First-principles data

monoclinic EuO2H2Cl (P21/m) by r2SCAN -> calculated smallest valence-to-conduction band separation at the same k-point 0.35 eV
tetragonal ULiNa2O4 (I4/mmm) by HSE06 -> calculated smallest valence-to-conduction band separation at the same k-point 3.66 eV
rhombohedral GaZnTlO4 (R3m) by r2SCAN -> calculated smallest valence-to-conduction band separation at the same k-point 0.86 eV, calculated band gap with SOC 0.84 eV
K2NiFe(CN)6 (Fm-3m) by HSE06 -> calculated smallest valence-to-conduction band separation at the same k-point 5.27 eV
AuTeI (P21/c) by HSE06 -> calculated smallest valence-to-conduction band separation at the same k-point 1.45 eV, calculated band gap with SOC 1.15 eV, calculated minimum direct band gap with spin-orbit coupling 1.30 eV [lab value: optical gap = 0.9 eV (approximate value, spectral reflectance)]
monoclinic Y5O10Te2Cl3 (C2/m) by HSE06 -> calculated smallest valence-to-conduction band separation at the same k-point 4.96 eV, calculated band gap with SOC 4.92 eV, calculated minimum direct band gap with spin-orbit coupling 4.93 eV
monoclinic Pa2RbSbS8 (Cm) by HSE06 -> calculated smallest valence-to-conduction band separation at the same k-point 1.82 eV, calculated band gap with SOC 1.61 eV, calculated minimum direct band gap with spin-orbit coupling 1.63 eV
cubic HgSrCs2Cl6 (Fm-3m) by HSE06 -> calculated smallest valence-to-conduction band separation at the same k-point 4.59 eV, calculated band gap with SOC 4.12 eV, calculated minimum direct band gap with spin-orbit coupling 4.55 eV
monoclinic KC6OF5·2H2O (C2/c) by HSE06 -> calculated smallest valence-to-conduction band separation at the same k-point 3.74 eV, calculated band gap with SOC 3.74 eV
RbNa2YCl6 (R3) by HSE06 -> calculated smallest valence-to-conduction band separation at the same k-point 6.75 eV, calculated band gap with SOC 6.71 eV
CsKPuF6 (P-31c) by HSE06 -> calculated smallest valence-to-conduction band separation at the same k-point 4.00 eV
orthorhombic ErLaTe3 (Cmcm) by r2SCAN+rVV10 (remark: 4f levels left out) -> calculated smallest valence-to-conduction band separation at the same k-point 0.76 eV, calculated band gap with SOC 0.09 eV, calculated minimum direct band gap with spin-orbit coupling 0.64 eV
orthorhombic NpBiTl2O8 (Cmmm) by HSE06 -> calculated smallest valence-to-conduction band separation at the same k-point 0.66 eV
Ba2Ir3O10 (C2/m) by HSE06 -> calculated smallest valence-to-conduction band separation at the same k-point 0.67 eV
tetragonal ScKS4 (P4/nbm) by HSE06 -> calculated smallest valence-to-conduction band separation at the same k-point 1.93 eV, calculated band gap with SOC 1.57 eV
LaIrSbO6 (P312) by HSE06 -> calculated smallest valence-to-conduction band separation at the same k-point 1.66 eV
K3LiPu2Se6 (C2/m) by HSE06 -> calculated smallest valence-to-conduction band separation at the same k-point 1.35 eV
C7H5BrO2 (P21/c) by r2SCAN+rVV10 -> calculated smallest valence-to-conduction band separation at the same k-point 3.38 eV
rhombohedral UIn2TlI6 (R3) by HSE06 -> calculated smallest valence-to-conduction band separation at the same k-point 2.81 eV
orthorhombic ZrBaNaF7 (Pnma) by HSE06 -> calculated smallest valence-to-conduction band separation at the same k-point 8.61 eV, calculated band gap with SOC 8.55 eV
monoclinic PtCaF6 (C2/m) by HSE06 -> calculated smallest valence-to-conduction band separation at the same k-point 4.90 eV, calculated band gap with SOC 4.68 eV, calculated minimum direct band gap with spin-orbit coupling 4.68 eV
cubic IrLaRa2O6 (Fm-3m) by HSE06 -> calculated smallest valence-to-conduction band separation at the same k-point 1.25 eV
monoclinic IrMgPb2O6 (P21/c) by HSE06 -> calculated smallest valence-to-conduction band separation at the same k-point 1.17 eV
α-NaVO3 (C2/c) by HSE06 -> calculated smallest valence-to-conduction band separation at the same k-point 4.90 eV, calculated band gap with SOC 4.87 eV [lab value: band gap = 3.1 eV (powder, 295 K, diffuse reflectance)]
monoclinic Zn2SrBa2P4 (C2/m) by HSE06 -> calculated smallest valence-to-conduction band separation at the same k-point 0.55 eV, calculated band gap with SOC 0.48 eV, calculated minimum direct band gap with spin-orbit coupling 0.55 eV
Y(CO3)(OH) (P212121) by HSE06 -> calculated smallest valence-to-conduction band separation at the same k-point 7.33 eV, calculated band gap with SOC 7.26 eV
Rb3Ce2HoS6 (C2/m) by HSE06 (remark: 4f levels left out) -> calculated smallest valence-to-conduction band separation at the same k-point 2.97 eV
double perovskite MnNiEu2O6 by HSE06 -> calculated smallest valence-to-conduction band separation at the same k-point 2.27 eV
RbGaSiO4 (P31c) by HSE06 -> calculated smallest valence-to-conduction band separation at the same k-point 5.88 eV, calculated band gap with SOC 5.87 eV
Ba16Re6O37 (C2/m) by HSE06 -> calculated smallest valence-to-conduction band separation at the same k-point 2.58 eV, calculated band gap with SOC 2.55 eV, calculated minimum direct band gap with spin-orbit coupling 2.55 eV
monoclinic YbNa3Br6 (C2) by r2SCAN+rVV10 -> calculated smallest valence-to-conduction band separation at the same k-point 0.44 eV, calculated band gap with SOC 0.14 eV
trigonal OsCaBaO6 (P312) by HSE06 -> calculated smallest valence-to-conduction band separation at the same k-point 2.46 eV, calculated band gap with SOC 2.38 eV, calculated minimum direct band gap with spin-orbit coupling 2.38 eV